Crystal & Space group & System & Functional & Theoretical E$_{g}$ (direct) [eV] & experiment \\
\hline
Ga2AlNP2 & I-4m2 & (100) surface, 5.5 Å film & SOGGA & 0.484 & - \\
MgHg2ZnTe4 & R3m & (11-20) surface, 11.3 Å film & HLE16 & 1.471 & - \\
WMoS$_{4}$ & Cmm2 & 2D form, N = 3 layers & optB88-vdW & 1.724 & bulk Mo0.5W0.5S2 (alloy, 2H, P63/mmc): smallest direct gap = 1.94 eV (80 K, reflectance spectroscopy) \\
In$_{4}$P$_{3}$Sb & - & slab model of the (11$\bar{2}$0) surface, around 11 Å thick, {110} surface in the parent cubic setting & HSE12s & 1.381 & - \\
Pb3Sn2Se5 & - & (010) film, about 9 Å thick ({100} on the underlying cubic axes), with Ge for the outermost Sn & HSE & 1.002 & - \\
LaFI2 & P63/mmc & sheet, 1 layer & rVV10 & 2.611 & - \\
ScTlGeCl$_{6}$ & - & slab model of the (11$\bar{2}$0) surface, roughly 10 angstroms thick, using the ordered phase's crystallographic axes, outermost chlorine atoms replaced by fluorine & vdW-DF3-opt2 & 3.057 & - \\
Sr2V2O7 & - & (110) film, about 12 Å thick (on the ordered crystal's own axes) & HSE & 5.005 & - \\